DFT results

formula  space group  system  theory  ionization potential [eV]  observed
In3P2Sb (100) surface  I-4m2, no. 119  film 8.6 angstroms in thickness  DFT (PBEsol)  4.72  -
ZnTe  F-43m  (110) surface, 8.6 Å film  DFT (PBE)  5.14  ionisation energy 5.76 eV ((110) face)
CaF2 (111) surface  Fm-3m, no. 225  film 6.4 angstroms in thickness  WC  8.03  CaF2 (Fm-3m): ionisation energy 11.96 eV (printed as work function, counted from valence band top)
GeSi2N4  P21/m  (010) surface, 7.4 Å film  HSE06@PBE  6.71  -